- AlRu4Nb3 (No. 166), at the lattice parameters of Nb3Ru4In: HSE theoretical band gap 0.0 eV
- TaAuAgLiTe4 (No. 16): GGA-PBEsol theoretical band gap 0.9 eV
- Zn3CdSe4 (No. 121): DD-RSH-CAM theoretical band gap 2.5 eV; vs measured: Zn3CdSe4 (alloy, F-43m): band gap = 2.46 eV (film, 15 K, photoluminescence)
- cubic VN, pressurized to 16 GPa: HSE theoretical band gap 0.0 eV; vs measured: VN (NaCl type, Fm-3m) at ambient pressure: band gap = 0 eV (a metal, no gap)
- VBaAs2O8 (No. 12), +0.5% equibiaxial strain in (001): r²SCAN theoretical band gap 0.6 eV
- CdCa2O3 (No. 164), at the lattice parameters of Ca2MgO3: GW (G0W0 from r2SCAN) theoretical band gap 4.8 eV
- GaAl5P5As (No. 25): DD-r2SCANH theoretical band gap 2.4 eV
- In4Rb4As3P (No. 1): HSE theoretical band gap 0.9 eV